{"formula": "MgGeO3", "sg": "C2/m", "case": "neutral Ge-on-Mg antisite, 30-atom cell, from the pure elements", "xc": "MACE-MPA-0 (machine-learned potential)", "ΔEf [eV]": 4.15}
{"formula": "2H-SiC", "sg": "P63mc, no. 186", "measured": "volume 10.34 Å³/atom (diffraction)", "xc": "GGA-PBE", "mean atomic volume [A^3/atom]": 10.5}
{"formula": "LaCuSbO", "sg": "P4/nmm", "case": "(101) surface, 7.6 Å film", "xc": "PBE+D3(BJ)", "computed band gap Eg [eV]": 0.00}
{"formula": "RhO2", "sg": "P42/mnm", "case": "N substituting for O, 1 in 16", "xc": "SevenNet-l3i5 (machine-learned potential)", "substitution energy E_sub [eV]": 3.20}
{"formula": "ScInSi2O7", "sg": "C2", "case": "N substituting for O (site 3 of 4), 7.14% N", "xc": "vdW-DF", "computed largest spacing between adjacent energy levels near the Fermi level [eV]": 1.976, "computed gap between the highest occupied and lowest unoccupied levels [eV]": 0.814}
{"formula": "InAlN2(11-20) surface", "sg": "P3m1, no. 156", "case": "9.9 Å film", "xc": "GGA-PBE", "valence band maximum below the vacuum level [eV]": 5.16}
{"formula": "α-BiFeO3", "measured": "ordered moment 3.75 μB (R3c, for Fe)", "xc": "GGA-PBEsol", "maximum spin magnetic moment on a single atom [Bohr magnetons]": 3.611}
{"formula": "Ti2SeS", "sg": "Imm2", "case": "(100) surface, 10.0 Å film", "xc": "GGA-PBE", "computed band gap Eg [eV]": 0.00}
{"formula": "SnS2", "sg": "Fd-3m", "xc": "GGA-PBE", "GH [GPa]": 24.80, "VRH Young's modulus [GPa]": 61.06, "elastic tensor component C11 [GPa]": 60.21, "elastic tensor component C12 [GPa]": 26.64, "elastic tensor component C44 [GPa]": 32.22, "Voigt-Reuss-Hill Poisson ratio ν_VRH": 0.231}
{"formula": "CdI2-type FeBr2", "sg": "P-3m1", "case": "sheet, 2 layers", "xc": "DFT-LDA", "net spin moment [μ_B/atom]": 1.33}
{"formula": "Cd4S2SeTe(010) surface", "sg": "Cm, no. 8", "case": "4.3 Å film", "xc": "GGA-PBEsol", "valence band maximum below the vacuum level [eV]": 5.89}
{"formula": "Cd2PCl", "case": "(11-20) film, about 9 Å thick (on the ordered crystal's own axes), with Sb for the outermost P", "xc": "GGA-PBEsol", "CBM depth below vacuum [eV]": 4.31}